Calculations on Fe₃CoNi₈ [#10] with r2SCAN yield a magnetic moment per atom of 1.36 μB/atom.

With MACE-MPA-0+D3(BJ) (machine-learned potential), we obtain for LaYAl2O6 [R32] an atomic volume of 10.6 Å³/atom.

Calculations on PdNi₂ [#71] (-0.75% [001] uniaxial strain) with PBE yield a longest Pd–X distance (X = first-shell neighbor) of 2.652 angstrom.

With r2SCAN+D3(BJ), we obtain for CrO3 [Ama2] (+3% uniaxial strain along [100], other dimensions held) (remark: doubtful) a harmonic average of the effective mass of holes over crystal directions of 2.213 m_e.

With MACE-MPA-0+D3(BJ) (machine-learned potential), we obtain for Sc3In2N5 [R-3m] (+1.5% biaxial strain in the (0001) plane) an E_strain of 7.316 meV per atom and a ⟨σ_∥⟩ (tension positive) of 6.466 GPa.

Calculations on tetragonal monostrontium ruthenate [#140] (+1.6% (001) biaxial strain) with LDA yield a magnetic moment per atom of 0.20 μB/atom. When unstrained SrRuO3 (orthorhombic perovskite, Pnma) is measured, the saturation moment per atom is 0.32 μB (single crystal, magnetization).

Calculations on PtO₈ICl [#146] with rVV10 yield an atomic volume of 14.8 Å³/atom.

Calculations on a two-dimensional crystal of HfSiTe (hafnium silicon telluride) (strained +1% along both in-plane axes) with optB88-vdW yield an E_strain of 2.600 meV per atom and a mean in-plane stress (σ_xx + σ_yy)/2 (negative in compression) of 1.906 N/m.

Calculations on CdNiSi₂O₆ [#15] with r2SCAN yield a conduction-band effective mass of 0.42 m_e.

Calculations on Rb₅NaSe₃ [#189] with PET-MAD-S 1.6 (machine-learned potential) yield an atomic volume of 40.7 Å³/atom.

With PET-OMAD-S (machine-learned potential), we obtain for MgAgAs-type LuAuSn (-1.6% [001] uniaxial strain) an atomic volume of 23.5 Å³/atom. In experiments on unstrained LuAuSn (F-43m), the volume is 23.58 Å³/atom (diffraction).

With r2SCAN, we obtain for Pb₂HfTiO₆ [#99] (+0.75% (100) biaxial strain) (remark: doubtful) a conduction-band effective mass of 0.68 m_e.